Simulation summary

| formula | space group | system | method | remark | result | measured |
|---|---|---|---|---|---|---|
| MnFePtPd | Pmmm, No. 47 | - | MACE-MPA-0 (machine-learned potential) | not the ground state | mean atomic volume 14 Å³/atom | - |
| CrZrCN | P4/mmm, No. 123 | keeping the VZrCN lattice | revTPSS | - | electronic density of states near the Fermi level (within about 0.2 eV) 0.339 states/eV per atom; Fermi velocity averaged over the Fermi surface 3.943 10⁵ m/s; spin polarisation near the Fermi level 44.84 %; max. atomic spin moment ms 2.500 Bohr magnetons | - |
| AlTiO3 | P3m1, No. 156 | external pressure of 4.5 GPa | CHGNet 0.3.0 (machine-learned potential) | - | mean atomic volume 11 Å³/atom | - |
| SnSiSe4 | P2, No. 3 | - | PBE+D3 | - | orientationally averaged effective hole mass (harmonic average) 0.963 mₑ | - |
| Ba3PBi | P-6m2, No. 187 | - | PET-OMat-S (machine-learned potential) | - | ΔHf -0.8 eV per atom | - |
| ScInSi2O7 | C2, No. 5 | - | SevenNet-l3i5 (machine-learned potential) | - | mean atomic volume 12 Å³/atom | - |
| rutile VO2 | P4_2/mnm, No. 136 | - | LDA | doubtful | electronic density of states near the Fermi level (within about 0.2 eV) 0.804 states/eV per atom | - |
| ErCo2Ge | Pnma, No. 62 | - | GGA-PBE | 4f levels left out | calculated lowest unoccupied minus highest occupied band energy on the Brillouin-zone sampling grid (can exceed the band gap, 0 if smaller than 0.1 eV) 0.00 eV | - |
| LaB2 | P6/mmm, No. 191 | (11-20) in-plane biaxial strain of -1.5% | GGA-PBEsol | doubtful | energy difference ΔE with respect to the unstrained lattice 6.372 meV atom⁻¹ | - |
| GeSi2O6 | C2 | +3% biaxial strain in the (001) plane, other dimensions held | GGA-PBEsol | doubtful | maximum first-shell bond length around oxygen 1.760 Å | - |
| Fe3TeO6 | R3, No. 146 | +1.5% [0001] uniaxial strain | PBE+U | - | net spin moment 0.4 μB/atom | - |
| TiGeO4 | Cmmm | - | r²SCAN | - | calculated band gap Eg 1.7 eV | - |
| NaCl-type YAs | - | external pressure of 1.5 GPa | GGA-PBEsol | - | electronic density of states near the Fermi level (within about 0.2 eV) 0.118 states/eV per atom | - |
| Ba2NbZrO6 | P4/mmm, No. 123 | (100) in-plane biaxial strain of -3% | GGA-PBEsol | - | mean atomic volume 14 Å³/atom | - |
| La2CoNi7Zn2 | P-6m2 | +3% biaxial strain in the (0001) plane, other dimensions held | GGA-PBEsol | - | net spin moment 0.2 μB/atom | - |
| hcp Au | P63/mmc | - | EAM (force field) | - | mean atomic volume 17 Å³/atom | volume = 17.77 Å³/atom (diffraction) |
| LiBiF6 | R-3, No. 148 | - | r²SCAN | - | mean atomic volume 13 Å³/atom | volume = 13.55 Å³/atom (diffraction) |
| berndtite (SnS2) | P-3m1, No. 164 | (0001) in-plane biaxial strain of -1.6% | LDA | - | calculated minimum direct energy gap 1.799 eV | unstrained SnS2 (CdI2 type (C6), P-3m1): smallest direct gap = 2.88 eV (direct transition, optical absorption) |
| TaNbN2 | C2/m, No. 12 | - | GGA-PBEsol | - | electronic density of states near the Fermi level (within about 0.2 eV) 0.323 states/eV per atom | - |
| CoPtPdRu | Pmmm, No. 47 | keeping the CoPtPdNi lattice | GGA-PBEsol | - | net spin moment 0.6 μB/atom | - |
| Ag2CO3 | C2/m, No. 12 | keeping the Na2CO3 lattice | GGA-PBEsol | - | average nearest-neighbour interatomic distance 1.651 Å; average Ag-site bond length (first coordination sphere) 2.724 Å | - |
| NbMo | Cmmm, No. 65 | (100) in-plane biaxial strain of +1.5% | GGA-PBE | - | electronic density of states near the Fermi level (within about 0.2 eV) 0.682 states/eV per atom; Fermi velocity averaged over the Fermi surface 7.046 10⁵ m/s; energy difference ΔE with respect to the unstrained lattice 9.441 meV atom⁻¹; mean in-plane stress σ∥ (positive = tensile) 5.652 GPa | - |
| HfZr3O8 | P4/mmm, No. 123 | external pressure of 7.5 GPa | GGA-PBE | - | calculated minimum direct energy gap 3.495 eV | - |
| AgBPb | P6_3/mmc, No. 194 | - | LAK | - | electronic density of states near the Fermi level (within about 0.2 eV) 0.169 states/eV per atom | - |